Simulation summary

GGA-PBEsol gives LaWO4 in Cmmm (on the lattice of ScWO4) (remark: without LO-TO splitting) a maximum zone-center phonon frequency (no LO-TO splitting) of 1065 cm-1.
GGA-PBEsol gives ZrRh2Zn in Fm-3m an electron-phonon coupling strength λ of 0.132 and an electron mean free path at 300 K of 21.53 nm.
GGA-PBEsol predicts that Cu3AsS4 in P-43m has a cell volume per atom of 17.9 Å³/atom. As measured, Cu3AsS4 (Pmn21) has a volume of 18.46 Å³/atom (diffraction).
HISS+SOC gives InAl2GaAs2Sb2 in Pm, no. 6 ((010)-plane biaxial strain: +0.75%) a calculated VBM–CBM gap of 0.87 eV.
HSE06 predicts that Mo2W3N5 in P-6m2, no. 187 (remark: doubtful: it includes the strain energy of another functional's geometry) has an E_f of -0.12 eV per atom.
SevenNet-0 (machine-learned potential) gives Ca2MgS3 in P-3m1 (remark: without LO-TO splitting) a maximum zone-center phonon frequency (no LO-TO splitting) of 311 cm-1.
WC predicts that TaNiCo in P6_3/mmc, no. 194 (with the lattice vectors of TaIrCo) has a DOS within ~0.2 eV of E_F of 0.934 states/eV per atom and a maximum site-projected spin moment of 0.000 μB.
r²SCAN predicts that Na2YAgI6 in R3, no. 146 has an electron effective mass m* of 1.36 m₀.
MACE-MPA-0 (machine-learned potential) gives Ca2PdZnP2 in P-6m2, no. 187 a bulk elastic modulus of 58 GPa.
r²SCAN predicts that Cu2ZnSiSe2Te2 in Fmm2, no. 42 (uniaxial strain ε = +1% along [001]) has a calculated VBM–CBM gap of 0.36 eV.
optB88-vdW predicts that Sc4Mo2AsTe in Cmmm, no. 65 (remark: doubtful: it includes the strain energy of another functional's geometry) has an E_f of 0.09 eV per atom.
HSE06 gives Al4N2PAs in R3m, no. 160 a calculated VBM–CBM gap of 0.00 eV.